Crystal  Symmetry  Case  measured  Method  Remark  Result
CdZnTe₂  P3m1  -  -  PET-OMat-S (machine-learned potential)  -  C44 14.56 GPa
In₂PAs  I4̄2d  -  -  PET-MAD-S 1.6 (machine-learned potential)  -  G_VRH 26.90 GPa; Young's modulus (Voigt–Reuss–Hill average) 70.24 GPa; C11 82.93 GPa; C12 49.29 GPa; C13 48.89 GPa; C33 82.56 GPa
AlB2-type ThNi₂  -  -  -  LDA  without LO-TO splitting  ω_max(Γ) 250 cm⁻¹
GeSiO4  P321  at 6 GPa  -  vdW-DF-cx  -  directional harmonic mean hole mass ⟨1/mh*⟩⁻¹ 1.944 m_e
rock-salt TaC  Fm-3m  -  formation enthalpy -146.4 kJ/mol (single crystal, 298 K)  WC  -  E_form -0.69 eV/atom
Pb3Si3N8  R3  -  -  PET-OMat-S (machine-learned potential)  -  C44 49.82 GPa; ν_VRH 0.340; polycrystalline P-wave velocity 5.160 km/s; polycrystalline shear wave velocity 2.543 km/s; Debye temperature derived from elastic moduli 359.3 K
YMg₃Si₂  P6/mmm  at 1.5 GPa  -  PBE  -  mean density of states in a window of roughly ±0.2 eV centred on EF 0.465 states/eV per atom
SnO  -  atomically thin sheet, +0.5% biaxial strain in its plane  -  LDA  -  valence band maximum below the vacuum level 5.66 eV
RuNiSi₂  P2₁  +1.6% biaxial strain in the (100) plane, other dimensions held  -  PET-OMat-S (machine-learned potential)  -  lowest ω_opt(Γ) (< 0 if imaginary) 115.2 cm⁻¹
K₆Cl₅I  Cmmm  -  -  HSE06@PBE  -  theoretical band gap 5.65 eV
KH₂PO₃Te  Cm  -  -  PBEsol  -  density 3.162 g/cc; mean NN distance 1.568 angstrom; unit-cell edge length a 6.661 angstrom; lattice parameter b 6.381 angstrom; cell parameter along the c axis 6.429 angstrom; β (conventional cell) 107.8 degrees
VSnS₄  Cmmm  -  -  PET-OMat-S (machine-learned potential)  without LO-TO splitting  ω_max(Γ) 356 cm⁻¹
Ag2Al2SeS3  C2  +3% biaxial strain in the (001) plane  -  MACE-MPA-0 (machine-learned potential)  -  E(ε) − E(0) 8.321 meV atom⁻¹; average in-plane stress (σxx + σyy)/2 (tensile > 0) 2.008 GPa
cubic BP  -  -  volume 11.77 Å³/atom (diffraction)  PET-OMAD-S (machine-learned potential)  -  atomic volume 11.5 Å³/atom
3R-TaSe₂  R3m  -  -  PET-MAD-S 1.6 (machine-learned potential)  doubtful: it includes the strain energy of another functional's geometry  E_form -0.92 eV/atom
Mg₅Cd₂O₇  C2/m  -  -  PBEsol  -  E_form -2.21 eV/atom